Simulation summary

In experiments on unstrained SiC (P63mc), the volume is 10.34 Å³/atom (diffraction). We ran r²SCAN-L on 2H-SiC [P63mc] (+2.4% biaxial strain in the (11-20) plane) and found that its mean atomic volume is 10.8 Å^3/atom. When In5GaSe3S3 [P3m1] (+2.25% biaxial strain in the (0001) plane) is calculated with r²SCAN+D3(BJ), the mean atomic volume is 27.8 Å^3/atom. When orthorhombic Cs$_2$Li$_4$AsSb [Pmm2, No. 25] is calculated with TASK, the electron effective mass is 0.35 m0. We ran r²SCAN+SOC on cubic HfAuCu$_4$ [F$\bar{4}$3m, No. 216] (+2% biaxial strain in the (001) plane, other dimensions held) and found that its N(E) within ~0.2 eV of E$_F$ is 0.500 states/eV per atom, its energy difference ΔE with respect to the unstrained lattice is 12.65 meV atom⁻¹ and its mean in-plane stress σ$_∥$ (positive = tensile) is 7.058 GPa. When trigonal BaSm$_2$O$_3$ [P$\bar{3}$m1, No. 164] is calculated with GGA-PBEsol, the net spin moment is 1.91 Bohr magnetons per atom. In experiments on GaAs (F-43m), the volume is 22.59 Å³/atom (diffraction). We ran optB88-vdW on orthorhombic gallium arsenide [Cmc2$_1$, No. 36] and found that its mean atomic volume is 24.1 Å^3/atom. We ran HSE06 on Sn2Pb2S2TeSe [Pm] (+2.4% uniaxial strain along [100], other dimensions held) and found that its theoretical band gap is 1.05 eV. We ran PET-OMat-S (machine-learned potential) on orthorhombic Ca$_4$Au$_4$AsP$_3$ [Imm2, No. 44] (remark: without LO-TO splitting) and found that its maximum zone-center phonon frequency (no LO-TO splitting) is 298 cm^-1. When orthorhombic RhAuCuZn [Pmmm, No. 47] is calculated with GGA-PBEsol, the mean atomic volume is 13.7 Å^3/atom. When tetragonal CuZnHgBSe$_4$ [I$\bar{4}$, No. 82] (on the lattice of CuZnHgBS4) is calculated with GGA-PBEsol, the theoretical band gap is 0.75 eV. We ran rVV10 on monoclinic tungsten oxytribromide [C2/m, No. 12] (+2% uniaxial strain along [100], other dimensions held) (remark: without LO-TO splitting) and found that its maximum zone-center phonon frequency (no LO-TO splitting) is 540 cm^-1. When half-Heusler ZrNiGe [F-43m] (+3% biaxial strain in the (001) plane) is calculated with LDA (VWN), the theoretical band gap is 0.46 eV. When orthorhombic CsMg$_2$Cd$_2$As$_3$ [Pmmm, No. 47] is calculated with r²SCAN, the mean atomic volume is 27.5 Å^3/atom. When rhombohedral InGeSb$_2$ [R$\bar{3}$m, No. 166] (on the lattice of InSnSb2) is calculated with GGA-PBEsol, the lowest q = 0 optical phonon frequency ν$_{opt}$ (minus sign if imaginary) is 66.10 cm^-1. When orthorhombic YLuAt$_6$ [Amm2, No. 38] is calculated with rVV10, the mean atomic volume is 41.3 Å^3/atom. We ran r²SCAN on tetragonal RuCu [P4/nmm, No. 129] and found that its in-plane ρλ product is 5.104 10⁻¹⁶ Ω m² and its ρ$_0$ × λ (∥ c) is 11.29 10⁻¹⁶ Ω m². We ran GGA-PBEsol on tetragonal YCuOSe [P4/nmm, No. 129] and found that its mean atomic volume is 15.9 Å^3/atom. We ran TASK on H$_4$NF-III and found that its theoretical band gap is 9.24 eV. We ran r²SCAN on hexagonal ZrRhPt [P6$_3$/mmc, No. 194] and found that its ρ$_0$ × λ (∥ c) is 10.12 10⁻¹⁶ Ω m². We ran r²SCAN+rVV10 on trigonal NiAsTe [P3m1, No. 156] and found that its formation energy from the elements is -0.15 eV atom⁻¹. We ran LDA on trigonal Cd$_2$Hg$_2$SeTe$_3$ [P3m1, No. 156] and found that its second-order elastic constant C$_{44}$ is 11.85 GPa, its Poisson's ratio (Hill) is 0.364, its longitudinal sound velocity v$_l$ (polycrystalline) is 3.076 km/s, its v$_t$ (polycrystal) is 1.423 km/s and its Θ$_D$ (elastic) is 149.9 K. When orthorhombic Al$_3$NPAs [Imm2, No. 44] is calculated with r²SCAN, the lattice constant a is 3.676 angstrom, the unit cell dimension b is 3.679 angstrom, the c is 15.14 angstrom, the mass density is 3.257 g/cm3, the mean nearest-neighbour (NN) spacing is 2.183 angstrom and the distance from nitrogen to the closest atom in its first coordination shell is 2.025 angstrom. When rhombohedral HgGa$_4$Sb$_4$Te [R3m, No. 160] (+1% uniaxial strain along [11-20]) is calculated with PET-OMat-S (machine-learned potential), the mean atomic volume is 31.4 Å^3/atom. When cubic nickel orthosilicate [Fd$\bar{3}$m, No. 227] (+1.6% biaxial strain in the (110) plane, other dimensions held) is calculated with HSE06, the lowest q = 0 optical phonon frequency ν$_{opt}$ (minus sign if imaginary) is 154.2 cm^-1.